First-principles data

r2SCAN run on Si7C5Ge2 (space group Imm2), Ge-site Sb (Sb_Ge), 1-in-4 replacement finished: lattice parameter along the a axis = 3.117 Å, b-axis length = 25.47 Å, unit cell dimension c = 4.705 Å, average distance from the impurity site to the 4 nearest atoms = 2.654 Å, per-atom volume change ΔV/V_0 = 5.508 %
r2SCAN run on Ti2RhPtCu2Al2 (space group P-4m2) finished: lattice parameter along the a axis = 4.294 Å, unit cell dimension c = 6.095 Å
r2SCAN run on Y5ZrSb6 (space group C2/m) finished: lattice parameter along the a axis = 7.519 Å, b-axis length = 13.01 Å, unit cell dimension c = 7.512 Å, ρ = 6.071 g/cm^3, mean nearest-neighbor separation = 3.023 Å, conventional-cell β = 109.6 deg
r2SCAN run on Ca4PdN2 (space group Cmcm), N-site As (As_N), dopant: As, 12.5% finished: lattice parameter along the a axis = 3.738 Å, b-axis length = 12.21 Å, unit cell dimension c = 12.53 Å, average distance from the impurity site to the 6 nearest atoms = 2.886 Å, per-atom volume change ΔV/V_0 = 4.566 %
r2SCAN run on BeZn4S5 (space group I-4m2) finished: lattice parameter along the a axis = 3.726 Å, unit cell dimension c = 26.63 Å
PBEsol run on MnFeNi2 (space group P4/mmm), Ni-site Zn (Zn_Ni), 1-in-16 replacement finished: lattice parameter along the a axis = 3.490 Å, unit cell dimension c = 3.577 Å, average distance from the impurity site to the 12 nearest atoms = 2.520 Å, per-atom volume change ΔV/V_0 = 0.737 %
r2SCAN run on ordered CdSe0.375Te0.625 (space group Cm), Te-site I (I_Te) (site 2 of 3), 1-in-10 replacement finished: lattice parameter along the a axis = 9.099 Å, b-axis length = 18.18 Å, unit cell dimension c = 7.899 Å, average distance from the impurity site to the 4 nearest atoms = 3.087 Å, per-atom volume change ΔV/V_0 = 2.025 %
r2SCAN+D3(BJ) run on Ga2Te2BrI (space group Cm) finished: lattice parameter along the a axis = 15.43 Å, b-axis length = 4.124 Å, unit cell dimension c = 7.202 Å
r2SCAN run on InGa3P2As2 (space group R3m) finished: lattice parameter along the a axis = 4.003 Å, unit cell dimension c = 78.98 Å
r2SCAN run on ZrCuGe2 (space group P4/nmm) finished: lattice parameter along the a axis = 3.784 Å, unit cell dimension c = 9.214 Å
r2SCAN run on Pt2GeSi2 (space group P-1) finished: lattice parameter along the a axis = 3.629 Å, b-axis length = 5.992 Å, unit cell dimension c = 7.872 Å
r2SCAN run on TiV5Mo2 (space group I4/mmm) finished: lattice parameter along the a axis = 6.102 Å, unit cell dimension c = 6.107 Å, ρ = 7.223 g/cm^3, mean nearest-neighbor separation = 2.643 Å, average distance from Mo to its 8 nearest neighbors = 2.643 Å
r2SCAN run on LaIr2PdAl4 (space group R-3m), Al-site Ni (Ni_Al) (13-fold site), 1-in-16 replacement finished: lattice parameter along the a axis = 4.225 Å, unit cell dimension c = 27.18 Å, average distance from the impurity site to the 13 nearest atoms = 2.766 Å, per-atom volume change ΔV/V_0 = -0.776 %
r2SCAN run on Al5P3AsSb (space group R3m), P-site Te (Te_P) (site 2 of 3), 1-in-12 replacement finished: lattice parameter along the a axis = 4.024 Å, unit cell dimension c = 49.12 Å, average distance from the impurity site to the 4 nearest atoms = 2.687 Å, per-atom volume change ΔV/V_0 = 1.411 %
r2SCAN run on SrGa4O7 (space group C2/c), S substituting for O (site 1 of 4), 1 in 14 finished: lattice parameter along the a axis = 13.97 Å, b-axis length = 9.478 Å, unit cell dimension c = 5.720 Å, average distance from the impurity site to the 2 nearest atoms = 2.208 Å, per-atom volume change ΔV/V_0 = 5.478 %
r2SCAN run on wurtzite indium monophosphide (space group P63mc) finished: lattice parameter along the a axis = 4.168 Å, unit cell dimension c = 6.845 Å [lab value: InP (P63mc): a = 4.142, c = 6.801 Å (nanostructure, X-ray diffraction)]
r2SCAN+rVV10 run on SnSb2Te4 (space group R-3m), Sb-site Y (Y_Sb), 1-in-8 replacement finished: lattice parameter along the a axis = 4.340 Å, unit cell dimension c = 42.31 Å, average distance from the impurity site to the 6 nearest atoms = 3.086 Å, per-atom volume change ΔV/V_0 = 0.867 %
r2SCAN run on Fe5Co3B8 (space group Cm) finished: lattice parameter along the a axis = 10.77 Å, b-axis length = 5.890 Å, unit cell dimension c = 3.968 Å
r2SCAN run on BaBiSe3 (space group P-1), Br substituting for Se (5-fold site), 1 in 18 finished: lattice parameter along the a axis = 6.000 Å, b-axis length = 8.029 Å, unit cell dimension c = 8.169 Å, average distance from the impurity site to the 5 nearest atoms = 3.317 Å, per-atom volume change ΔV/V_0 = -0.431 %
PBEsol run on Co5Pt6Cu (space group Cmmm) finished: lattice parameter along the a axis = 3.773 Å, b-axis length = 11.37 Å, unit cell dimension c = 7.285 Å, ρ = 16.25 g/cm^3, mean nearest-neighbor separation = 2.594 Å, minimum nearest-neighbour distance = 2.560 Å
PBEsol run on silicon(IV) oxide (SiO2) (space group P1) finished: lattice parameter along the a axis = 4.930 Å, b-axis length = 7.102 Å, unit cell dimension c = 7.106 Å
r2SCAN run on Co4Pt5 (space group I4/mmm), Pt-site Au (Au_Pt) (next to 8 Co and 4 Pt), 1-in-15 replacement finished: lattice parameter along the a axis = 8.166 Å, unit cell dimension c = 3.693 Å, average distance from the impurity site to the 12 nearest atoms = 2.737 Å, per-atom volume change ΔV/V_0 = 0.591 %
r2SCAN+D3(BJ) run on GeS2 (space group P42/nmc), Bi substituting for S, 1 in 16 finished: lattice parameter along the a axis = 3.512 Å, unit cell dimension c = 11.21 Å, average distance from the impurity site to the 2 nearest atoms = 2.682 Å, per-atom volume change ΔV/V_0 = 3.863 %
HSE06 run on ilmenite zinc tin trioxide, Sn-site Cd (Cd_Sn), dopant: Cd, 7.14% finished: lattice parameter along the a axis = 5.299 Å, unit cell dimension c = 14.13 Å, average distance from the impurity site to the 6 nearest atoms = 2.172 Å, per-atom volume change ΔV/V_0 = 0.296 %
HSE06 run on chalcopyrite cadmium tin diphosphide, P-site Br (Br_P), 1-in-16 replacement finished: lattice parameter along the a axis = 5.950 Å, unit cell dimension c = 11.78 Å, average distance from the impurity site to the 4 nearest atoms = 2.940 Å, per-atom volume change ΔV/V_0 = 2.231 %
r2SCAN run on ordered Cd0.625Hg0.375Te (space group Fmm2) finished: lattice parameter along the a axis = 9.328 Å, b-axis length = 18.59 Å, unit cell dimension c = 13.06 Å
r2SCAN run on Ag2In2SiSe6 (space group Cc), Pb substituting for In (site 1 of 2), 1 in 8 finished: lattice parameter along the a axis = 12.85 Å, b-axis length = 7.525 Å, unit cell dimension c = 12.85 Å, average distance from the impurity site to the 4 nearest atoms = 2.860 Å, per-atom volume change ΔV/V_0 = 0.836 %
r2SCAN run on ScZn2 (space group P63/mmc), In substituting for Zn (6-fold site), 1 in 24 finished: lattice parameter along the a axis = 5.244 Å, unit cell dimension c = 8.458 Å, average distance from the impurity site to the 6 nearest atoms = 2.721 Å, per-atom volume change ΔV/V_0 = 1.609 %
HSE06 run on Na2ZnGeO4 (space group Pc) finished: lattice parameter along the a axis = 5.359 Å, b-axis length = 5.623 Å, unit cell dimension c = 8.895 Å
r2SCAN run on In2Ga8P5Sb5 (space group Cm), In-site Pb (Pb_In) (next to 2 P and 2 Sb), 1-in-4 replacement finished: lattice parameter along the a axis = 34.27 Å, b-axis length = 4.178 Å, unit cell dimension c = 7.213 Å, average distance from the impurity site to the 4 nearest atoms = 2.813 Å, per-atom volume change ΔV/V_0 = 0.903 %
PBEsol run on SrFeB (space group P4/nmm) finished: lattice parameter along the a axis = 3.693 Å, unit cell dimension c = 8.661 Å, ρ = 4.338 g/cm^3, mean nearest-neighbor separation = 2.339 Å, minimum nearest-neighbour distance = 1.976 Å
r2SCAN run on LuCu6O8 (space group I4/mmm) finished: lattice parameter along the a axis = 6.487 Å, unit cell dimension c = 9.173 Å